Simulation summary

| Crystal | Space group | System | measured | Theory | Remark | Result |
|---|---|---|---|---|---|---|
| BaPt2As | I-42d | at 1.5 GPa | - | DFT (LDA) | - | cell volume per atom 26.0 Å3/atom |
| monoclinic barium carbonate | - | - | BaCO3 (Pnma): volume = 15.22 Å³/atom (diffraction) | DFT-PBEsol | - | cell volume per atom 15.4 Å3/atom |
| BaY2Ag3 | No. 123 | - | - | DFT-HSE06 | without LO-TO splitting | highest phonon wavenumber at q = 0 (without LO–TO splitting) 133 cm-1 |
| GeInF5 | No. 15 | - | - | DFT-r2SCAN | - | cell volume per atom 15.6 Å3/atom |
| ordered Ga0.2Al0.8P | No. 44 | - | - | DD-r²SCANH | - | calculated VBM–CBM gap 2.51 eV |
| SrZn2GeSi | No. 42 | - | - | SOGGA | - | cell volume per atom 18.9 Å3/atom |
| Li2Pb2S3 | No. 12 | - | - | PET-OMAD-S (machine-learned potential) | without LO-TO splitting | highest phonon wavenumber at q = 0 (without LO–TO splitting) 397 cm-1 |
| Ge2S3Te | Pmn21 | - | - | DFT (LDA) | - | near-Fermi-level density of states (DOS, window half-width ≈ 0.4 eV) 0.266 states/eV per atom |